With MACE-MPA-0 (machine-learned potential), we obtain for tetragonal Pd₂CuIn₃ intermetallic (space group P4/mmm) a cell volume per atom of 17.7 Å3/atom. With DFT (PBEsol), we obtain for orthorhombic palladium indium arsenide (Pd₃In₂As) (space group Cmc2₁) a cell volume per atom of 18.4 Å3/atom. With r2SCAN+D3(BJ), we obtain for monoclinic Y₂OIBr (space group C2/m) a cell volume per atom of 27.4 Å3/atom. With PET-OMat-S (machine-learned potential), we obtain for orthorhombic SrRhZn intermetallic (space group Pnma) a cell volume per atom of 21.7 Å3/atom. With DFT (PBEsol), we obtain for tetragonal Pb₃GeTe₁₂ (space group I4/mmm) a cell volume per atom of 31.4 Å3/atom. Calculations on Mg8Si3Ge (space group Pm-3m) with DFT (PBEsol) yield a cell volume per atom of 21.2 Å3/atom. Measurements on AgFeO2 (R-3m) find a volume of 12.39 Å³/atom (diffraction). With CHGNet 0.3.0 (machine-learned potential), we obtain for monoclinic AgFeO₂ (silver ferrite) (space group C2/c) (remark: doubtful: it relaxed to a cell whose proportions differ from the given one's by over 8%) a cell volume per atom of 12.7 Å3/atom. With PET-MAD-S 1.6 (machine-learned potential), we obtain for tetragonal MoIr₆Ga intermetallic (space group P4/mmm) a cell volume per atom of 14.4 Å3/atom. Calculations on LaPd4Al2 (space group I4/mmm) with vdW-DF2 yield a cell volume per atom of 19.2 Å3/atom. Calculations on Zr8Zn2CdInC4 (space group Imm2) with DFT (PBEsol) yield a cell volume per atom of 17.3 Å3/atom. Calculations on monoclinic aluminum indium gallium selenide (Al₄InGaSe₆) (space group Cm) with HSE06+D3 yield a cell volume per atom of 26.0 Å3/atom. With rVV10, we obtain for As7P5Te12 (space group Cm) a cell volume per atom of 27.7 Å3/atom. Calculations on rhombohedral ordered Cs₀.₇₅K₀.₂₅HfTe₂ (space group R3m) with BEEF-vdW yield a cell volume per atom of 34.6 Å3/atom. With MACE-MPA-0 (machine-learned potential), we obtain for orthorhombic iron scandium silicide (FeSc₂Si₂) (space group Immm) a cell volume per atom of 16.0 Å3/atom. With SevenNet-0 (machine-learned potential), we obtain for orthorhombic Ni₅Ga₆ intermetallic (space group Immm) a cell volume per atom of 13.0 Å3/atom. With SG4, we obtain for orthorhombic ordered Sr₂Al₁.₅Ga₁.₅ (space group Amm2) a cell volume per atom of 28.3 Å3/atom. With DFT (PBEsol), we obtain for orthorhombic NaSr₂Pb₂B₃N₆ (space group Fmmm) a cell volume per atom of 15.1 Å3/atom. Calculations on Zr4PtGa (space group P4/mcc) with DFT (PBEsol) yield a cell volume per atom of 19.8 Å3/atom. Calculations on orthorhombic zirconium arsenide (Zr₃As₂) (space group Pnma) with r2SCAN+D3(BJ)-ATM yield a cell volume per atom of 20.0 Å3/atom. With DFT (PBEsol), we obtain for orthorhombic BaAg₄ intermetallic (space group Fmmm) a cell volume per atom of 23.8 Å3/atom. Calculations on monoclinic CdAl₄SbAsP₂Se (space group Pm) with DFT (PBEsol) yield a cell volume per atom of 23.9 Å3/atom. Calculations on tetragonal gold aluminum telluride (AuAlTe₂) (space group I4̄2d) with hybrid DFT (HSE06) yield a cell volume per atom of 30.0 Å3/atom. Calculations on monoclinic ordered Na₀.₇₅Li₀.₂₅CN (space group Pm) with PET-OMat-S+D3(BJ) (machine-learned potential) (remark: doubtful: it relaxed to a cell whose proportions differ from the given one's by over 8%) yield a cell volume per atom of 21.3 Å3/atom. With PET-OMat-S (machine-learned potential), we obtain for tetragonal magnesium palladium platinum boride (Mg₂Pd₄Pt₂B) (space group I4/mmm) a cell volume per atom of 14.9 Å3/atom. Calculations on hexagonal BiTeCl (bismuth tellurochloride) (space group P6₃mc) with DFT (LDA) yield a cell volume per atom of 31.2 Å3/atom. Calculations on Cs6K4CuAgSb4 (space group P2/m) with DFT (PBEsol) yield a cell volume per atom of 39.4 Å3/atom. Calculations on hexagonal ordered Sn₀.₅Ge₀.₅ (space group P6₃mc) with DFT (r2SCAN) yield a cell volume per atom of 28.7 Å3/atom. Calculations on rhombohedral ordered Rb₂S₀.₅Se₀.₅ (space group R3̄m) with DFT (PBEsol) yield a cell volume per atom of 39.7 Å3/atom. With DFT (LDA), we obtain for triclinic ordered Mg₀.₈Zn₀.₂S₀.₂Se₀.₈ (space group P1) a cell volume per atom of 24.5 Å3/atom. Calculations on orthorhombic ZnSbI (space group Cmcm) with rVV10 yield a cell volume per atom of 34.8 Å3/atom. With DFT (r2SCAN), we obtain for cubic ordered CoSi₁.₅Ge₀.₅ (space group Pn3̄m) a cell volume per atom of 13.0 Å3/atom. With DFT (r2SCAN), we obtain for triclinic La₂Cu₃Pd₃Al intermetallic (space group P1) a cell volume per atom of 18.2 Å3/atom.